Computed values

SrLaFeTiO6 (space group F-43m), +0.75% uniaxial strain along [111] by CHGNet 0.3.0 (machine-learned potential) → volume 12.4 Å³ per atom
K$_{2}$TaNbS$_{6}$ (space group R3m), at 4 GPa by PBE → volume 22.4 Å³ per atom
PbHfO$_{2}$S (space group Pmm2), at 4 GPa by MACE-MPA-0 (machine-learned potential) → volume 17.2 Å³ per atom
La$_{6}$CdInC$_{2}$ (space group P4/mmm), +2.4% equibiaxial strain in (110) by PBEsol → volume 28.3 Å³ per atom
orthorhombic lanthanum tantalate, -2.4% equibiaxial strain in (001) by PBE → volume 13.7 Å³ per atom [expt.: unstrained LaTaO4 (Cmc21): volume 13.72 Å³/atom (diffraction)]
scandium monotelluride (space group P6$_{3}$/mmc), +3% [0001] uniaxial strain by SCAN → volume 25.5 Å³ per atom [expt.: unstrained ScTe (P63/mmc): volume 24.71 Å³/atom (293 K, diffraction)]
CdZn$_{5}$S$_{6}$ (space group P3m1) by PW91 → volume 21.4 Å³ per atom
cubic cobalt hexafluorozirconate by PET-OMat-S (machine-learned potential) → volume 16.9 Å³ per atom [expt.: volume 15.93 Å³/atom (diffraction)]
TiMoTe$_{4}$ (space group P$\bar{3}$m1), -3% equibiaxial strain in (0001) by rev-vdW-DF2 → volume 25.2 Å³ per atom
Pb$_{2}$STe (space group P4/nmm), at 4.5 GPa by CHGNet 0.3.0 (machine-learned potential) → volume 28.6 Å³ per atom
L21 NbFe$_{2}$Al by r2SCAN → volume 12.8 Å³ per atom
V6SnGe (space group P-6m2) by PET-OMAD-S (machine-learned potential) → volume 14.1 Å³ per atom